First-principles data

Task: estimate the MACE-MPA-0 (machine-learned potential) result for Zn$_{3}$WN$_{4}$ in I$\bar{4}$2m (remark: without LO-TO splitting).
Answer: maximum zone-center phonon frequency (no LO-TO splitting) 830 cm⁻¹

Task: estimate the LDA result for Ti$_{2}$Mn$_{2}$Co$_{2}$GaAl in P$\bar{4}$m2 (remark: without LO-TO splitting).
Answer: maximum zone-center phonon frequency (no LO-TO splitting) 374 cm⁻¹

Task: estimate the PBEsol result for K$_{2}$NaFeBr$_{6}$ in Fm$\bar{3}$m (remark: not the ground state; without LO-TO splitting).
Answer: maximum zone-center phonon frequency (no LO-TO splitting) 187 cm⁻¹

Task: estimate the PBEsol result for ZrFeH in Pmma (remark: without LO-TO splitting).
Answer: maximum zone-center phonon frequency (no LO-TO splitting) 1433 cm⁻¹

Task: estimate the MACE-MPA-0 (machine-learned potential) result for Ni$_{6}$Al$_{5}$Ga in Cmmm (remark: without LO-TO splitting).
Answer: maximum zone-center phonon frequency (no LO-TO splitting) 343 cm⁻¹

Task: estimate the PBEsol result for Ba$_{4}$SbTe$_{2}$Cl in I4/mmm (remark: without LO-TO splitting).
Answer: maximum zone-center phonon frequency (no LO-TO splitting) 113 cm⁻¹

Task: estimate the PBEsol result for C15 ZrCo$_{2}$ (remark: without LO-TO splitting).
Answer: maximum zone-center phonon frequency (no LO-TO splitting) 311 cm⁻¹

Task: estimate the PBEsol result for Mg$_{2}$SnSiN$_{4}$ in I$\bar{4}$ (uniaxially strained by -1% along [001]) (remark: without LO-TO splitting).
Answer: maximum zone-center phonon frequency (no LO-TO splitting) 769 cm⁻¹

Q: What does rev-vdW-DF2 give for BiTeF in P6$_{3}$mc (remark: without LO-TO splitting)?
A: The maximum zone-center phonon frequency (no LO-TO splitting) is 208 cm⁻¹.

Q: What does PET-MAD-S 1.6 (machine-learned potential) give for YPd6Sb in P4/mmm (remark: without LO-TO splitting)?
A: The maximum zone-center phonon frequency (no LO-TO splitting) is 186 cm⁻¹.

Task: estimate the PBEsol+U result for an atomically thin sheet of ZnCl$_{2}$ (zinc chloride) (remark: without LO-TO splitting).
Answer: maximum zone-center phonon frequency (no LO-TO splitting) 279 cm⁻¹

Task: estimate the r²SCAN result for Co$_{4}$Pt$_{5}$Cu in P4/mmm (remark: without LO-TO splitting).
Answer: maximum zone-center phonon frequency (no LO-TO splitting) 262 cm⁻¹

Q: What does HSE06 give for USi$_{3}$ (uranium trisilicide) in Pm$\bar{3}$m (ε$_{biax}$ = +1% in the (001) plane) (remark: without LO-TO splitting)?
A: The maximum zone-center phonon frequency (no LO-TO splitting) is 318 cm⁻¹.

Task: estimate the rev-vdW-DF2 result for Al$_{2}$SeS in Cm (remark: without LO-TO splitting).
Answer: maximum zone-center phonon frequency (no LO-TO splitting) 464 cm⁻¹

Task: estimate the HSE06 result for CrCo$_{2}$ in Cmcm (remark: without LO-TO splitting).
Answer: maximum zone-center phonon frequency (no LO-TO splitting) 308 cm⁻¹

Task: estimate the PBEsol result for GaNbO4 in P2/c (remark: without LO-TO splitting).
Answer: maximum zone-center phonon frequency (no LO-TO splitting) 808 cm⁻¹

Task: estimate the PBEsol result for Cs5AuAs2 in R-3m (remark: without LO-TO splitting).
Answer: maximum zone-center phonon frequency (no LO-TO splitting) 194 cm⁻¹

Task: estimate the EAM (force field) result for NiCu$_{6}$Al in P4/mmm (remark: without LO-TO splitting).
Answer: maximum zone-center phonon frequency (no LO-TO splitting) 297 cm⁻¹

Task: estimate the PET-MAD-S 1.6 (machine-learned potential) result for Fr$_{2}$PdH$_{4}$ in I4/mmm (remark: without LO-TO splitting).
Answer: maximum zone-center phonon frequency (no LO-TO splitting) 1923 cm⁻¹

Q: What does SevenNet-l3i5 (machine-learned potential) give for ScMnPb in P4/nmm (remark: without LO-TO splitting)?
A: The maximum zone-center phonon frequency (no LO-TO splitting) is 237 cm⁻¹.

Task: estimate the rev-vdW-DF2 result for GaAlS$_{2}$ in P$\bar{6}$m2 (remark: without LO-TO splitting).
Answer: maximum zone-center phonon frequency (no LO-TO splitting) 488 cm⁻¹

Task: estimate the PET-OMat-S (machine-learned potential) result for YFeIn5 in P4/mmm (remark: not the ground state; without LO-TO splitting).
Answer: maximum zone-center phonon frequency (no LO-TO splitting) 196 cm⁻¹

Q: What does PBEsol give for Ba6Pt5O15 in R32 (remark: without LO-TO splitting)?
A: The maximum zone-center phonon frequency (no LO-TO splitting) is 625 cm⁻¹.

Task: estimate the MACE-MPA-0 (machine-learned potential) result for UPtCu$_{4}$ in F$\bar{4}$3m (remark: without LO-TO splitting).
Answer: maximum zone-center phonon frequency (no LO-TO splitting) 280 cm⁻¹

Q: What does PBEsol give for trigonal AuPt2Te6 in P-31m, #162 (remark: without LO-TO splitting)?
A: The maximum zone-center phonon frequency (no LO-TO splitting) is 164 cm⁻¹.

Task: estimate the PBEsol result for Sc$_{4}$PdAg$_{2}$Ga in R$\bar{3}$m (remark: without LO-TO splitting).
Answer: maximum zone-center phonon frequency (no LO-TO splitting) 222 cm⁻¹

Q: What does MACE-MPA-0+D3(BJ) (machine-learned potential) give for BiInOS$_{2}$ in P4/nmm (remark: without LO-TO splitting)?
A: The maximum zone-center phonon frequency (no LO-TO splitting) is 497 cm⁻¹.

Task: estimate the PET-MAD-S 1.6 (machine-learned potential) result for Mg$_{4}$HgSe$_{5}$ in R$\bar{3}$m (remark: without LO-TO splitting).
Answer: maximum zone-center phonon frequency (no LO-TO splitting) 329 cm⁻¹

Q: What does SevenNet-0 (machine-learned potential) give for In$_{2}$Ga$_{5}$P$_{5}$Sb$_{2}$ in R3m (remark: without LO-TO splitting)?
A: The maximum zone-center phonon frequency (no LO-TO splitting) is 345 cm⁻¹.

Task: estimate the PET-MAD-S 1.6 (machine-learned potential) result for Zr5Bi in Cmmm (remark: without LO-TO splitting).
Answer: maximum zone-center phonon frequency (no LO-TO splitting) 176 cm⁻¹

Q: What does PET-OMat-S+D3(BJ) (machine-learned potential) give for InAgSe$_{2}$ in P$\bar{4}$2$_{1}$m (remark: without LO-TO splitting)?
A: The maximum zone-center phonon frequency (no LO-TO splitting) is 187 cm⁻¹.
Measurements on InAgSe2 (I-42d) find a highest zone-centre phonon of 219 cm⁻¹ (single crystal, polarised far-infrared reflectivity at room temperature).

Q: What does MACE-MPA-0+D3(BJ) (machine-learned potential) give for C3H6NSb in C2/c (at 1 GPa) (remark: doubtful: it relaxed to a cell whose proportions differ from the given one's by over 8%; without LO-TO splitting)?
A: The maximum zone-center phonon frequency (no LO-TO splitting) is 3130 cm⁻¹.